## NiSe (R-3m), sheet, 1 layer
r2SCAN+D3(BJ) results
E_vac − E_F: 4.84 eV

## In4AlN3P2 (R3m, #160)
hybrid DFT (HSE06) results
remark: doubtful: it includes the strain energy of another functional's geometry
formation enthalpy: -0.06 eV atom⁻¹

## HgZn3Te4 (Cm), (010) surface, 6.5 Å film
DFT (r2SCAN) results
surface formation energy: 0.28 J/m2

## LaYPd2In4 (Amm2, #38)
DFT (PBEsol) results
remark: without LO-TO splitting
top zone-centre optical mode: 169 cm^-1

## InGa5N3As3 (P3m1, #156), C replacing N (site 1 of 3), site fraction 1/12
revPBE0 results
calculated HOMO-LUMO gap: 0.000 eV

## RbMgCrF6 (P312, #149)
DFT (PBEsol) results
formation enthalpy: -3.01 eV atom⁻¹

## NaLiCaMgBr6 (R3)
MS2 results
remark: doubtful: it includes the strain energy of another functional's geometry
formation enthalpy: -1.83 eV atom⁻¹

## Sb2SeTe2 (C2/m), sheet, 2 layers
hybrid DFT (HSE06) results
calculated bandgap energy: 0.49 eV
expt.: bulk Sb2SeTe2 (alloy, R-3m): band gap 0.42 eV (98 K, FTIR)

## ZrNi3Ge2 (P63/mmc, #194)
DFT (PBEsol) results
C33: 235.8 GPa
C44: 59.21 GPa
Poisson's ratio from the Hill-averaged bulk and shear moduli: 0.367
longitudinal acoustic velocity (polycrystalline average): 5.379 km/s
v_t (polycrystal): 2.467 km/s
θ_D from the mean sound velocity: 347.2 K

## UCuSb2 (P4/nmm, #129), (101) facet, 11.7 Å thick
DFT (PBEsol) results
E_vac − E_F: 4.39 eV

## Hf4ZnGa (P4/mcc, #124), (101) facet, 8.1 Å thick
rev-vdW-DF2 results
remark: doubtful: it includes the strain energy of another functional's geometry
surface formation energy: 1.96 J/m2

## Ba2Pt3AuGa4 (P-4m2, #115), Pd replacing Pt (4-fold site), site fraction 1/12
hybrid DFT (HSE06) results
ΔE_sub: 0.05 eV

## InGaAl3Sb5 (P1), Zn substituting for Al (site 3 of 3), 1 in 9
hybrid DFT (HSE06) results
remark: doubtful: it includes the strain energy of another functional's geometry
ΔE_sub: 0.83 eV

## Cs2CuAuI6 (I4/mmm, #139), (100) facet, 8.1 Å thick
DFT (r2SCAN) results
electron affinity: 4.99 eV

## α-dimagnesium tricarbide, (100) facet, 13.2 Å thick
DFT-LDA results
VBM depth below vacuum: 4.73 eV

## Ba2GeO2S2 (P21/m, #11), (010) facet, 6.1 Å thick
DFT (r2SCAN) results
VBM depth below vacuum: 5.58 eV